Q: What does PET-OMAD-S (machine-learned potential) give for ordered In0.5Ga0.5P0.25Sb0.75 [R3m, no. 160]?
A: The bulk modulus is 48 GPa.

Q: What does PET-MAD-S 1.6 (machine-learned potential) give for Mg5Pt3 [Cmmm, no. 65]?
A: The bulk modulus is 88 GPa.

Task: estimate the DFT-PBEsol result for Cd7Cu [Fmmm, no. 69] (at the lattice parameters of Ag7Cu).
Answer: bulk modulus 174 GPa

Q: What does DFT-PBEsol give for Zn2InPN4 [I-4, no. 82]?
A: The bulk modulus is 175 GPa.

Task: estimate the DFT-HSE06 result for CaPt2GeSi [P4/nmm].
Answer: bulk modulus 119 GPa

Task: estimate the DFT-HSE06 result for LaCr2SiGeC [P4mm, no. 99].
Answer: bulk modulus 124 GPa

Task: estimate the DFT-PBEsol result for Fe3IrSi4 [R3].
Answer: bulk modulus 235 GPa

Task: estimate the SevenNet-0 (machine-learned potential) result for Mg4Cu2S5O [C2/m, no. 12].
Answer: bulk modulus 61 GPa

Task: estimate the PET-OMAD-S (machine-learned potential) result for BaS [P63/mmc, no. 194].
Answer: bulk modulus 42 GPa
Experimentally, BaS (Fm-3m) has a bulk modulus of 55.1 GPa (high-pressure X-ray diffraction).

Q: What does DFT-r2SCAN give for Nb5Se4 [I4/m, no. 87]?
A: The bulk modulus is 121 GPa.

Task: estimate the PET-OMAD-S (machine-learned potential) result for Sc2NbB6 [P6/mmm, no. 191].
Answer: bulk modulus 202 GPa

Task: estimate the PET-OMat-S (machine-learned potential) result for ZrTaMo4 [Cmmm, no. 65].
Answer: bulk modulus 205 GPa

Q: What does DFT-PBEsol give for RuCoCuAl [P4mm]?
A: The bulk modulus is 203 GPa.

Q: What does PET-OMAD-S (machine-learned potential) give for B5PAs2Sb2 [Imm2, no. 44]?
A: The bulk modulus is 124 GPa.

Task: estimate the PET-OMAD-S (machine-learned potential) result for Cs2Te5 [C2/m, no. 12].
Answer: bulk modulus 17 GPa

Task: estimate the MACE-MPA-0 (machine-learned potential) result for IrNi2Si4 [R-3m, no. 166].
Answer: bulk modulus 175 GPa

Task: estimate the MACE-MPA-0 (machine-learned potential) result for Cs2ScRuO6 [Fm-3m, no. 225].
Answer: bulk modulus 115 GPa

Q: What does DFT-r2SCAN give for Rb2Li2ZrTe4 [C222]?
A: The bulk modulus is 14 GPa.

Q: What does DFT-r2SCAN give for Ta5Co [P4/mmm, no. 123]?
A: The bulk modulus is 212 GPa.

Task: estimate the DFT-PBEsol result for NbMo [C2/m, no. 12].
Answer: bulk modulus 230 GPa

Q: What does DFT-r2SCAN give for IrFeZn6 [Pmm2, no. 25] (remark: not the ground state)?
A: The bulk modulus is 133 GPa.

Q: What does PET-OMat-S (machine-learned potential) give for TiCoP [F-43m, no. 216]?
A: The bulk modulus is 183 GPa.

Q: What does DFT-r2SCAN give for Ru2Co3PtAl6 [P4/mmm, no. 123]?
A: The bulk modulus is 199 GPa.

Task: estimate the PET-OMAD-S (machine-learned potential) result for Zr4HfC4 [I4/m, no. 87].
Answer: bulk modulus 174 GPa